First-principles data

Er₂PdAg intermetallic (space group No. 123) / GGA-PBEsol / crystallographic density D_x 10.53 g cm⁻³ / average distance from each atom to its closest neighbor 3.018 angstrom / a 3.500 angstrom / lattice parameter c 7.067 angstrom / Er-site bond length averaged over the 14 nearest neighbours 3.243 angstrom
Nb2InC (space group R3m) / r²SCAN / atomic volume 15.8 Å³ per atom
Ga2SiS (space group I-42d) / r²SCAN / lowest zone-centre optic mode frequency (negative when imaginary) 85.18 cm⁻¹ / mean electronic dielectric constant ε_∞ 10.21 / n_∞ (orientational average) 3.196
zirconium copper silicide Zr₃Cu₄Si₂ (space group No. 189) / optB88-vdW / formation energy per atom -0.51 eV/atom
In₅NP₄ (space group No. 160), uniaxial strain ε = +3% along [0001] / GFN1-xTB (tight binding) / energy difference ΔE with respect to the unstrained lattice 5.993 meV atom⁻¹ / stress along the uniaxial loading direction (positive for tension) 2.580 GPa
vanadium tungsten tantalum oxide VWTaO₆ (space group No. 102) / HSE (remark: not the ground state; doubtful) / calculated energy band gap 0.74 eV
cobalt chromium telluride Co₂CrTe₄ (space group No. 111) / BEEF-vdW (remark: not the ground state; doubtful) / calculated energy band gap 0.00 eV
molybdenum tin sulfide Mo₂SnS₆ (space group No. 164), lattice parameters set to Hf₂SnS₆ values / DFT-LDA / electronic density of states near the Fermi level (within about 0.2 eV) 0.607 states/eV per atom / maximum atom-resolved spin moment 0.000 μB
HfZr₂Cu intermetallic (space group No. 123) / r2SCAN+D3(BJ) / electronic density of states near the Fermi level (within about 0.2 eV) 0.735 states/eV per atom / ⟨v_F⟩ 2.929 10⁵ m/s
ordered Mg₀.₅Zn₀.₅O (space group No. 164), +1% strain along the [0001] axis, no transverse cell relaxation / GGA-PBEsol / energy difference ΔE with respect to the unstrained lattice 0.827 meV atom⁻¹ / stress along the uniaxial loading direction (positive for tension) 3.196 GPa
Ca₄O₄BrCl₃ (space group No. 8) / HSE06+D3(BJ) / calculated energy band gap 5.22 eV
VMnAl₂ intermetallic (space group No. 216) / HISS / calculated energy band gap 0.37 eV
CuSnAs2 (space group I-42d) / GGA-PBEsol / lowest zone-centre optic mode frequency (negative when imaginary) 62.68 cm⁻¹
ordered Sn₀.₂₅Si₀.₇₅ (space group No. 59), (010) in-plane biaxial strain of -2.25%, no out-of-plane cell relaxation / GW (G0W0@r2SCAN) / calculated E_g^dir 0.783 eV
Ga₃AlPAs₃ (space group No. 156) / GGA-PBEsol (remark: without LO-TO splitting) / top zone-centre optical mode 375 cm⁻¹
CuPS₃ (space group No. 136), uniaxial strain ε = +1.2% along [001] / PET-MAD-S 1.6 (machine-learned potential) / atomic volume 21.0 Å³ per atom
ZnGeN₂ (space group No. 160) / PBEsol0 / calculated energy band gap 1.19 eV [experimental value: ZnGeN2 (Pna21): band gap = 3.2 eV]
rubidium beryllium chloride RbBeCl₃ (space group No. 36) / r²SCAN / mean electronic dielectric constant ε_∞ 2.437 / n_∞ (orientational average) 1.561
PdAu₅ intermetallic (space group No. 65) / EAM (force field) / lowest zone-centre optic mode frequency (negative when imaginary) 69.95 cm⁻¹
InGa₅PBi₅ (space group No. 25) / GGA-PBEsol / electronic density of states near the Fermi level (within about 0.4 eV) 0.150 states/eV per atom / G_VRH 19.61 GPa / VRH Young's modulus 51.30 GPa / Poisson's ratio (Hill) 0.308 / longitudinal sound velocity v_l (polycrystalline) 3.181 km s⁻¹ / v_t (polycrystal) 1.675 km s⁻¹
indium gallium aluminum oxide In₅GaAl₂O₁₂ (space group No. 1), +2% isotropic strain within the (100) plane / GGA-PBEsol (remark: without LO-TO splitting) / top zone-centre optical mode 686 cm⁻¹
ordered InAs₀.₅Sb₀.₅ (space group No. 160) / HSE / formation energy per atom -0.27 eV/atom
Li₂CdSiS₃Te (space group No. 8) / GGA-PBEsol / CBM effective mass 0.24 m_0
cadmium selenide CdSe (space group No. 136) / r²SCAN / atomic volume 30.3 Å³ per atom [experimental value: CdSe (P63mc): volume = 28.05 Å³/atom (diffraction)]